First-principles data

Compound; Space group; System; Theory; Remark; Result; experimental value
CuCdGaS3; C2221; -; r2SCAN+rVV10; -; incompressibility 78 GPa; -
Gd2SnI2; R-3m; temperature: 300; Boltzmann equation in r2SCAN+rVV10; -; "mean relative phonon linewidth at 300 K (dispersion-corrected r2SCAN) 0.8 %; relative coherence contribution to the lattice thermal conductivity at 300 K (BTE, r2SCAN) 1.52 %"; -
Ag2CdSiSe3S; P1; -; r²SCAN; -; calculated band-gap energy 1.29 eV; -
Li4Mo3O8; C2; -; r2SCAN+U; -; "calculated lowest direct bandgap 1.47 eV; calculated band-gap energy (incl. SOC) 1.41 eV"; -
Ag3PS4; Pmn21; -; r²SCAN; -; volume per atom 21.5 Å^3/atom; volume 21.32 Å³/atom (diffraction)
SrCoF5; P21/c; -; r²SCAN; -; calculated band-gap energy 1.06 eV; -
Cu2InAlS4; I-4; -; phonons at Γ and the response to a field (r2SCAN); -; "static relative permittivity supplied to AMSET 9.3; polar phonon effective energy ħω_eff 38 meV"; -
Ca2PtZn; Amm2; -; r²SCAN; -; "mass density 5.81 g/cm3; decomposition energy (negative if stable) 13 meV/atom; E_coh per atom 3.53 eV per atom; N(EF) 0.51 per eV per atom"; -
Hg5TeS4; P3m1; -; r2SCAN+rVV10; -; volume per atom 27.3 Å^3/atom; -
YAuO2; P6_3/mmc; (10-10) slab; r²SCAN; -; surface formation energy 0.81 J m-2; -
Cu5Zn2Ge; Pm; -; anisotropic Eliashberg theory in r2SCAN; -; r2SCAN superconducting critical temperature from the anisotropic Eliashberg equations 0.0 K; -
Ho2InTe; Fm-3m; -; r2SCAN+rVV10; 4f moments left out; magnetization M 0.00 μB/atom; -
Ac3Pt7Cu2; R-3m; -; r2SCAN, from the optical spectrum; -; Drude plasma energy ħω_p 2.94 eV; -
CaCd2O3; Cmcm; -; r²SCAN; -; optical dielectric constant calculated with r2SCAN 4.25; -
LaCoN3; C2/m; -; r²SCAN; -; magnetization M 0.00 μB/atom; -
Ba2Mn(OH)6; P2_1/c; -; r2SCAN+U; -; "maximum local magnetic moment 4.22 Bohr magnetons; saturation magnetic polarisation Js 0.00 T; FM stabilisation energy against the most favourable competing order -2 meV per magnetic atom"; -